Calculated properties

At the r2SCAN level, the (100) face of cubic ScZrAgGa (space group #216) shows a surface energy of 1.7 J/m2.
According to r2SCAN, orthorhombic cesium chromate (space group #36) has a ΔH_f of -2.1 eV/atom. Experiment gives Cs2CrO4 (orthorhombic, Pnma) a formation enthalpy of -1429 kJ/mol, or -2.116 eV/atom.
According to r2SCAN+rVV10, cubic Pb₃BiTe₄ (space group #221) has a V/N of 34 Å^3/atom.
According to r2SCAN+U, orthorhombic zinc metatitanate (space group #74) has a bulk modulus B_0 of 160 GPa.
At the r2SCAN+U level, monoclinic Zn₂NiFe₃O₈ (space group #12) shows a crystallographic density D_x of 5.45 g/cm³ and an energy relative to the most stable decomposition products of 18 meV per atom.
According to r2SCAN+rVV10, monoclinic Ba₆Ga₂TeO₁₂ (space group #12) has a ΔH_f of -2.6 eV/atom.
According to r2SCAN+U, lithium niobate-type magnesium titanate has a V/N of 10 Å^3/atom. In experiments on MgTiO3 (R-3), the volume is 10.26 Å³/atom (diffraction).
According to HSE06, LiGdMo2O8 (space group P2/c) has a computed band gap of 4.4 eV.